Simulation summary

[SCAN] AgAsBiI (space group Pmc2₁): electronic DOS in a window of about ±0.4 eV centered on the Fermi energy = 0.337 states/eV per atom
[r2SCAN meta-GGA] CoO₆RuSc₂ (space group C2/m): magnetic moment per atom = 0.47 μ_B/atom
[PET-OMAD-S (machine-learned potential)] B₂Ba₂CaO₆ (space group C2/m), -1% (001) biaxial strain: strain energy E_s = 1.737 meV/atom, average in-plane stress (tensile positive) = -2.065 GPa
[DFT (PBEsol)] CdHgTe₃Zn (space group Imm2), +1.5% (001) biaxial strain (remark: doubtful: the gap is so narrow that the bands may be inverted): average electron effective mass = 0.03 m₀
[PBE+D3(BJ)] Ca₃Cu₂O₆Zn (space group P2/m): electronic DOS in a window of about ±0.4 eV centered on the Fermi energy = 0.147 states/eV per atom
[DFT-LDA] Ir₂MgScY₄ (space group R-3m): electronic DOS in a window of about ±0.2 eV centered on the Fermi energy = 0.872 states/eV per atom
[DFT (PBE)] Cl₂CuLi (space group P4/mmm) (remark: doubtful): directionally averaged hole effective mass (harmonic mean) = 0.906 m₀
[DFT (PBEsol)] calcium hydride (CaH₂) (space group P4₂/mnm): volume = 15.2 A^3/atom; vs measured: CaH2 (Pnma): volume = 12.23 Å³/atom (293 K, diffraction)
[r2SCAN+rVV10] S₃Se₅Sn₃W (space group P3m1) (remark: doubtful: it includes the strain energy of another functional's geometry): formation energy per atom = -0.40 eV atom⁻¹
[DFT-LDA] TlZr₃ (space group Pm-3n) (remark: without LO-TO splitting): highest phonon wavenumber at q = 0 (without LO–TO splitting) = 248 cm^-1
[DFT (PBEsol)] Al₂Co₂Cu (space group I4/mmm): magnetic moment per atom = 0.46 μ_B/atom
[DFT (PBE)] alpha-gallium(III) oxide (space group R-3c): calculated energy band gap = 2.13 eV; vs measured: band gap = 5.1 eV (α, corundum)